Simulation summary

Cs2TlH2 (R-3m) by r2SCAN meta-GGA → formation energy per atom -0.20 eV per atom
K2Ga2As2O7 (P-31c) by HSE06 hybrid DFT → theoretical band gap Eg 5.35 eV
Ac3Cu2Se2 (R-3m) by r2SCAN meta-GGA → cell volume per atom 28.4 Å³ per atom
silver tetrachloropalladate(II) (Cmce) by r2SCAN meta-GGA → formation energy per atom -0.65 eV per atom
ordered Cd0.5Zn0.5GeP2 (I-4) by HSE06 hybrid DFT → theoretical min. direct gap 1.89 eV, ρ_calc 4.36 g/cc, energy relative to the most stable decomposition products 10 meV/atom
AcAsTe3S (P4/nmm) by r2SCAN+rVV10 → formation energy per atom -0.98 eV per atom
Zr3GaH (Pm-3m) by DFT (PBEsol) → ω_log 16.6 meV, defect-free London length λL 61 nm, intrinsic coherence length ξ0 105 nm, superconducting gap anisotropy on the Fermi surface 27 %, product λ⟨ω²⟩ of EPC constant and mean square phonon frequency 340 meV²
K2ReH9 (P-62m) by r2SCAN meta-GGA → electronic contribution to the dielectric constant 2.69, lowest Γ-point optical vibrational wavenumber 45 1/cm, highest Γ-point phonon frequency including LO–TO splitting 2077 1/cm
TiReTc (P-3m1) by r2SCAN, for the best-conducting or the mean polarisation (remark: above a zero of ε1 at 0.65 eV that is too damped to count) → ħω_p of the lowest plasmon (most conductive polarisation or polarisation average) 10.91 eV
potassium tetracyanopalladate (P-1) by HSE06 hybrid DFT → cell volume per atom 23.2 Å³ per atom; vs measured: K2Pd(CN)4 (P21/c): volume 20.44 Å³/atom (diffraction)
LiLuSe2 (P3m1) by r2SCAN meta-GGA → cell volume per atom 24.2 Å³ per atom
La2AlO3N (I4mm) by r2SCAN meta-GGA (remark: without LO-TO splitting) → highest-frequency Γ mode without LO–TO splitting 643 1/cm
CaPtGa (Pnma) by r2SCAN meta-GGA → total DOS at the Fermi energy 0.548 per eV per atom
Li4BaZn4 (P-3m1) by DFT (PBEsol) → ρ_calc 4.23 g/cc, total DOS at the Fermi energy 0.52 per eV per atom
defect chalcopyrite cadmium aluminum sulfide by r2SCAN+D4 → magnetization M 0.00 μB/atom
CdGaSbS4 (I-4) by r2SCAN+rVV10 → theoretical min. direct gap 1.52 eV
LiBePdBr5 (P21/m) by r2SCAN+rVV10 → magnetization M 0.00 μB/atom
Mg2PdPt (I4/mmm) by PBEsol, harmonic → lowest Γ-point optical phonon frequency (PBEsol, negative if imaginary) 113 1/cm, highest zone-centre vibrational frequency in PBEsol neglecting LO–TO splitting 329 1/cm, lowest phonon frequency at cell-doubling q-points (PBEsol, negative if imaginary) 55 1/cm, most negative imaginary-mode wavenumber calculated with the PBEsol functional (0 if none) 0 1/cm, upper edge of the PBEsol phonon spectrum 354 1/cm, PBEsol mean phonon frequency ⟨ω⟩ 188 1/cm
NaTlRe2O8 (P-3m1) by r2SCAN+rVV10 → cell volume per atom 18.8 Å³ per atom
Li5ScCl8 (Cmmm) by r2SCAN meta-GGA → formation energy per atom -2.17 eV per atom
AgBa2O3 (Immm) by r2SCAN meta-GGA → cell volume per atom 18.2 Å³ per atom
TaH3As2O9 (Cc) by r2SCAN meta-GGA → formation energy per atom -1.62 eV per atom
Sc3GeB (Pm-3m) by r2SCAN meta-GGA → cell volume per atom 19.0 Å³ per atom
MgBeIn2Te5 (P1) by r2SCAN meta-GGA → magnetization M 0.00 μB/atom
Ca2Pd2Ge (Fdd2) by r2SCAN meta-GGA → width of the photon-energy interval showing hyperbolic behaviour 0.00 eV, CIE 1976 a,b chroma 8, color coordinate L* 78, a* value 2, CIELAB b* 7, smallest principal plasma frequency ħω_p 1.08 eV
CaCdSn2O6 (R3) by a calculation of effective masses (r2SCAN on HSE06's structure, without spin-orbit coupling) → mean hole effective mass mh* 3.65 m_e, electron effective mass for density of states calculations 0.28 m_e, minimum directional electron effective mass 0.28 m_e, maximum directional electron effective mass 0.31 m_e, vertical energy gap from the conduction band edge to the next band up 4.28 eV, hole density-of-states effective mass 6.76 m_e
magnesium metaniobate (R3) by r2SCAN+rVV10 → ρ_calc 4.67 g/cc, cohesive energy per atom 6.56 eV per atom; vs measured: MgNb2O6 (magnocolumbite, Pbcn): density 4.99 g/cm³
Li4Al3Si3O12Cl (P-43n) by r2SCAN meta-GGA (remark: without LO-TO splitting) → highest-frequency Γ mode without LO–TO splitting 1041 1/cm
GeNCl (Pca21) by r2SCAN+D4 → ρ_calc 3.43 g/cc, energy relative to the most stable decomposition products -6 meV/atom
ordered Sn0.5Ge0.5Te (R3m) by HSE06 hybrid DFT → theoretical band gap Eg 0.39 eV
NaLaGeSe4 (Ama2) by r2SCAN+rVV10 → ρ_calc 4.93 g/cc, energy relative to the most stable decomposition products -4 meV/atom, cohesive energy per atom 4.20 eV per atom
indium orthoarsenate (Cmcm) by DFT (PBE) → conduction-band effective mass 0.30 m_e